Calculated properties

GaB3N2As2 (space group Imm2) was studied in r2SCAN+D3(BJ), where its conduction-band effective mass equals 0.60 m_0.
Within MGGAC, Mg2ZnCdO4 (space group I-4) is found to have a conduction-band effective mass of 0.29 m_0.
Measurements on InCuS2 (I-42d) find an electron mass of 0.16 m_e. Within r2SCAN+D3(BJ)-ATM, CuAu-type InCuS2 is found to have a conduction-band effective mass of 0.08 m_0.
Within SCAN+rVV10, Bi2Pb3Te6 (space group R-3m, no. 166) is found to have a conduction-band effective mass of 0.16 m_0.
TlCs2Cl3 (space group Immm, no. 71) was studied in AM05, where its conduction-band effective mass equals 0.71 m_0.
CsAg2RhCl6 (space group R-3) was studied in DFT (r2SCAN), where its conduction-band effective mass equals 3.14 m_0.
Within HSE06+D3(BJ), AsSeCl (space group P2_1/m, no. 11) is found to have a conduction-band effective mass of 0.50 m_0.
Cs2MgBr4 (space group I4/mmm) was studied in DFT (r2SCAN), where its conduction-band effective mass equals 0.38 m_0.
Within DFT-PBEsol, ScLiTe2 (space group R-3m, no. 166) (remark: doubtful: the gap is so narrow that the bands may be inverted) is found to have a conduction-band effective mass of 0.44 m_0.
Within r2SCAN+D3(BJ), InSc2Y2N5 (space group R3m, no. 160) is found to have a conduction-band effective mass of 0.38 m_0.
Within DFT (r2SCAN), SnSrLi2Te2Se2 (space group Fmm2, no. 42) is found to have a conduction-band effective mass of 0.41 m_0.
Within DFT (LDA), Al2AsSb (space group P3m1, no. 156) (remark: doubtful: the gap is so narrow that the bands may be inverted) is found to have a conduction-band effective mass of 0.09 m_0.
Within DFT (r2SCAN), IrRbNaKH6 (space group F-43m, no. 216) is found to have a conduction-band effective mass of 0.46 m_0.
Within DFT (r2SCAN), half-Heusler FeTaSb is found to have a conduction-band effective mass of 0.35 m_0.
Within DFT (LDA), BaKI3 (space group Cmcm, no. 63) is found to have a conduction-band effective mass of 0.74 m_0.
BiZnLiF6 (space group P3, no. 143) was studied in optB88-vdW, where its conduction-band effective mass equals 0.76 m_0.
Al6As5Sb (space group P-4m2, no. 115) was studied in DFT-PBEsol (remark: doubtful), where its conduction-band effective mass equals 0.26 m_0.
BeZn2S2Se (space group P3m1) was studied in DFT (r2SCAN), where its conduction-band effective mass equals 0.21 m_0.
Within rVV10, Ag2Bi2O2SSe (space group P4mm) is found to have a conduction-band effective mass of 0.19 m_0.
Within rSCAN, BaLi2Te2 (space group I4/mmm, no. 139) (remark: doubtful) is found to have a conduction-band effective mass of 0.43 m_0.
Bi2BeK2Cs2 (space group R3m, no. 160) was studied in HLE16, where its conduction-band effective mass equals 0.35 m_0.
AlCdAuTe3 (space group Cm, no. 8) was studied in HISS, where its conduction-band effective mass equals 0.11 m_0.
Al3InP2Sb2 (space group Cm, no. 8) was studied in BEEF-vdW (remark: doubtful), where its conduction-band effective mass equals 0.13 m_0.
Zn2BaP2 (space group P-3m1, no. 164) (lattice fixed to that of SrZn2P2) was studied in DFT-PBEsol (remark: doubtful), where its conduction-band effective mass equals 0.32 m_0.